Computed values

## Re2GaC in C2/m
PET-OMAD-S (machine-learned potential) results
B_0: 251 GPa

## C10H9NO2 in P21
PET-OMAD-S+D3(BJ) (machine-learned potential) results
minimum optical phonon frequency ω_min at the Γ point (imaginary modes negative): -126.6 cm^-1

## orthorhombic V2GaSn2 in Cmce, no. 64
PBE results
largest local magnetic moment (spin contribution): 0.000 Bohr magnetons

## Sn3S in Pmm2, +3% biaxial strain in the (001) plane
vdW-DF-cx results
elastic strain energy: 14.05 meV per atom
direction-averaged in-plane stress σ_ip (positive for tension): 2.593 GPa

## tetragonal TiW2Al2 in P4/mbm, no. 127
HSE06 results
remark: without LO-TO splitting
highest phonon wavenumber at q = 0 (without LO–TO splitting): 534 cm^-1

## tetragonal LiAg2TaSe4 in P-42m, no. 111
DD-r2SCANH results
theoretical E_g (direct): 3.042 eV

## tetragonal ZnHg4S2Se3 in I-4m2, no. 119
PBEsol results
ΔH_f: -0.29 eV per atom

## trigonal PtSSe in P3m1, no. 156, P = 6 GPa
r2SCAN+D3(BJ) results
lattice parameter along the a axis: 3.629 Å
length of lattice vector c: 18.42 Å
volumetric mass density: 9.675 g/cm^3
average nearest-neighbor distance ⟨d_NN⟩: 2.429 Å
minimum first-shell coordination distance d_min of Se: 2.466 Å
d_max from Se to its first coordination shell: 2.475 Å

## monoclinic Mn3NiAl4 in C2/m, no. 12
PBEsol+DMFT results
largest paramagnetic-state d-shell local moment at long times: 2.413 Bohr magnetons
maximum instantaneous local moment of a d shell: 2.877 Bohr magnetons

## monoclinic K4Co7O16 in P2_1, no. 4
r2SCAN+rVV10 results
ΔH_f: -1.26 eV per atom

## LTO La2NiO4
CHGNet 0.3.0 (machine-learned potential) results
cell volume per atom: 13.9 Å3/atom
experimental value: volume = 13.47 Å³/atom (diffraction)

## trigonal HfZr2Se6 in P-31c, no. 163
optB86b-vdW results
remark: doubtful: it includes the strain energy of another functional's geometry
ΔH_f: -1.36 eV per atom

## monoclinic IrPt5 in C2/m, no. 12, P = 8 GPa
HSE12 results
theoretical band gap: 0.00 eV

## tetragonal Ca2SnMg2Se5 in I4mm, no. 107, constrained to the Pb2SnMg2Se5 lattice
PBEsol results
remark: doubtful: the gap is so narrow that the bands may be inverted
electron effective mass: 0.23 mₑ

## MgPbSeTe in Pmm2
LDA results
remark: doubtful: the gap is so narrow that the bands may be crossed or inverted
theoretical band gap: 0.04 eV

## orthorhombic MgIr2Sn2 in Pmmn, no. 59
SevenNet-l3i5 (machine-learned potential) results
remark: without LO-TO splitting
highest phonon wavenumber at q = 0 (without LO–TO splitting): 273 cm^-1

## rhombohedral Y3Pd2Sn7 in R-3m, no. 166
PBEsol results
cell volume per atom: 24.1 Å3/atom

## monoclinic YTiTa2O8 in P2, no. 3
SevenNet-0 (machine-learned potential) results
ΔH_f: -3.07 eV per atom

## Mg2HgCdTe4 in P3m1, on the lattice of Mg2HgZnTe4
SCAN results
theoretical band gap: 0.85 eV

## monoclinic Cs2CaZn2S4 in C2/m, no. 12, uniaxially strained by +2% along [010], zero transverse strain
HSE06 results
theoretical band gap: 3.56 eV

## orthorhombic AgC6F5 in Cmcm, no. 63, under +2.25% shear between [001] and [100]
GLLB-SC results
hole conductivity effective mass (directional harmonic mean): 1.209 mₑ

## orthorhombic NiAu5In2 in Pmm2, no. 25
r2SCAN-L results
DOS within ~0.2 eV of E_F: 0.394 states/eV per atom

## Fe3InSn2 in P6/mmm
WC results
remark: not the ground state
magnetization M: 0.85 Bohr magnetons per atom

## trigonal ZrSnSe2Te2 in P-3m1, no. 164, -3% (0001) biaxial strain
r2SCAN+D3(BJ) results
lattice parameter along the a axis: 3.816 Å
length of lattice vector c: 13.25 Å
volumetric mass density: 6.193 g/cm^3
average nearest-neighbor distance ⟨d_NN⟩: 2.791 Å
minimum first-shell coordination distance d_min of Sn: 2.882 Å
d_max from Sn to its first coordination shell: 2.882 Å

## tetragonal Ba2Ag4InGe3 in P-4m2, no. 115, constrained to the Ba2Ag4InSn3 lattice
PBEsol results
DOS within ~0.2 eV of E_F: 0.534 states/eV per atom
modulus of rigidity (Hill average): 19.19 GPa
VRH-averaged elastic modulus E: 48.55 GPa
elastic modulus C11: 64.70 GPa
elastic modulus C12: 10.63 GPa
elastic modulus C13: 26.37 GPa

## orthorhombic TlNa4Cl5 in Immm, no. 71
PBEsol results
ΔH_f: -1.65 eV per atom

## V4O9 in Pnma
HSE06 results
remark: doubtful: the cell isn't fully relaxed
cell volume per atom: 11.9 Å3/atom
experimental value: volume = 11.76 Å³/atom (diffraction)

## tetragonal Ni6AlTe2 in I4mm, no. 107, uniaxial strain ε = +1.5% along [001]
PET-OMat-S (machine-learned potential) results
cell volume per atom: 14.6 Å3/atom

## Fe2Si in P4/mmm, spins ferromagnetic
r2SCAN-L results
theoretical band gap: 0.00 eV

## monoclinic AlB2N3 in C2/m, no. 12, P = 1 GPa
vdW-DF results
theoretical band gap: 3.22 eV

## rhombohedral NaBiS2 in R3m, no. 160
TM results
hole conductivity effective mass (directional harmonic mean): 0.877 mₑ

## cubic BeTiIrAl in F-43m, no. 216
B1WC results
minimum optical phonon frequency ω_min at the Γ point (imaginary modes negative): 202.3 cm^-1